DFT results

Q: What does LDA give for SrAsNO2 in P4/mmm?
A: The ΔEf is -1.60 eV per atom.

Q: What does LDA give for VSeTe in P-6m2 (-1.2% biaxial strain in the (0001) plane)?
A: The computed band gap Eg is 0.00 eV.

Task: estimate the MACE-MPA-0 (machine-learned potential) result for zincblende zinc monosulfide.
Answer: V/N 20.2 Å³/atom
In the lab, it shows a volume of 19.84 Å³/atom (diffraction).

Task: estimate the PBE+D3(BJ) result for WMoS2Se2 in P-6m2 (under uniaxial strain of +2% in the [1-100] direction).
Answer: mean transverse normal strain -0.340 %